When KSrGaH6 in F-43m is calculated with r2SCAN+rVV10, the cell volume per atom is 15.5 Å³/atom.
We ran GGA-PBEsol on Ti2BC in P-3m1 and found that its PBEsol temperature derivative of pressure at constant volume and 300 K is 2.69 MPa/K.
We ran r2SCAN meta-GGA on Si8BAs in I-4 and found that its magnetic moment per atom is 0.00 Bohr magnetons per atom.
We ran GGA-PBE on KBeAs in P63/mmc and found that its D_calc is 2.95 g/cm3, its energy above the convex hull of competing phases is -74 meV atom⁻¹ and its atomization energy per atom is 2.92 eV/atom.
We ran r2SCAN meta-GGA on Ti7C in R3m and found that its magnetic moment per atom is 0.00 Bohr magnetons per atom.
We ran a learned potential, on a structure that the potential relaxed and DFT didn't on ordered Li3Ge0.5Si0.5 in P4/mmm and found that its MLIP-relaxed volume (no DFT relaxation) is 14.60 Å³/atom, its MLIP formation energy (MLIP-relaxed structure, no DFT relaxation) is -0.274 eV/atom and its energy relative to competing phases from a machine-learning potential, on a geometry optimized with the potential but not with DFT is 49 meV atom⁻¹.
We ran r2SCAN meta-GGA on LaAl4 in I4/mmm and found that its D_calc is 3.87 g/cm3, its energy above the convex hull of competing phases is 5 meV atom⁻¹, its atomization energy per atom is 4.04 eV/atom and its total DOS at the Fermi energy is 0.50 per eV per atom. Experiment gives it a density of 4.08 g/cm³ (tetragonal, X-ray density).
We ran r2SCAN meta-GGA on YbHg2 in P6/mmm and found that its formation enthalpy is -0.52 eV/atom.
We ran r2SCAN meta-GGA on SrAlHO2 in Ima2 and found that its static dielectric constant ε0 is 31.7.
We ran HSE06 hybrid DFT on ZnGeAsP in P2 and found that its calculated band gap is 1.17 eV.
We ran r2SCAN+rVV10 on zirconium diphosphide (ZrP2) in Pnma and found that its cell volume per atom is 16.7 Å³/atom. In experiments on it, the volume is 16.69 Å³/atom (diffraction).
When potassium hexabromoplatinate(IV) (K2PtBr6) in I4/m is calculated with r2SCAN+rVV10, the D_calc is 4.71 g/cm3, the energy above the convex hull of competing phases is -93 meV atom⁻¹ and the atomization energy per atom is 3.02 eV/atom. In the lab, K2PtBr6 (Fm-3m) shows a density of 4.66 g/cm³.
We ran r2SCAN meta-GGA on Sr2ScAsO6 in Fm-3m and found that its cell volume per atom is 11.9 Å³/atom.
When LiGe2N3 in Imm2 is calculated with r2SCAN+rVV10 with independent particles and HSE06's gap, at 589 nm, the double refraction at 589 nm (if that is longer than the direct-gap wavelength) is 0.016 and the real part of the refractive index at 589 nm (provided the direct gap exceeds the photon energy) is 2.20.
We ran r2SCAN meta-GGA on ZrPtBi in F-43m and found that its formation enthalpy is -0.62 eV/atom.
When LuBe5 in P6/mmm is calculated with a learned potential, which relaxed it where DFT didn't, the volume from machine-learning force field relaxation without DFT refinement is 11.02 Å³/atom, the formation energy of the structure optimised solely with a machine-learnt potential is -0.153 eV/atom and the E_hull (ML potential only, no DFT relaxation) is 8 meV atom⁻¹.